DFT results

SnPbSi<sub>2</sub>O<sub>8</sub> [C2/m] was studied in DFT-r2SCAN, where its volume equals 10.3 Å^3/atom. Within PET-OMat-S (machine-learned potential), SrPb<sub>2</sub>Bi [P4/mmm] (ε<sub>biax</sub> = -1.6% in the (110) plane) is found to have a volume of 32.2 Å^3/atom. Within DFT-r2SCAN, SrZnO<sub>2</sub> [Pnma] is found to have a volume of 13.7 Å^3/atom. In the lab, it shows a volume of 13.90 Å³/atom (diffraction). Ga2PN [P4/mmm] was studied in OFR2, where its volume equals 13.3 Å^3/atom. CsRbLi<sub>2</sub>Se<sub>2</sub> [P4mm] was studied in SevenNet-l3i5 (machine-learned potential), where its volume equals 28.6 Å^3/atom. Within DFT-HSE06, Sr<sub>4</sub>AsBiO [I4mm] is found to have a volume of 29.9 Å^3/atom. Ta2Nb3Mn [R-3m] was studied in SOGGA, where its volume equals 16.7 Å^3/atom. Within PET-OMAD-S (machine-learned potential), ScAgSe<sub>2</sub> [P-42<sub>1</sub>m] is found to have a volume of 20.9 Å^3/atom. Within DFT-r2SCAN, V<sub>2</sub>Co<sub>3</sub> [Immm] (at 12 gigapascals) is found to have a volume of 10.7 Å^3/atom. Zn<sub>2</sub>SSe [P3m1] was studied in OFR2, where its volume equals 20.9 Å^3/atom. Within r²SCAN+rVV10, IrPt<sub>3</sub> [Pm-3m] is found to have a volume of 14.9 Å^3/atom. Fe<sub>2</sub>CoIr<sub>6</sub> [P-31m] was studied in DFT-PBEsol, where its volume equals 13.1 Å^3/atom.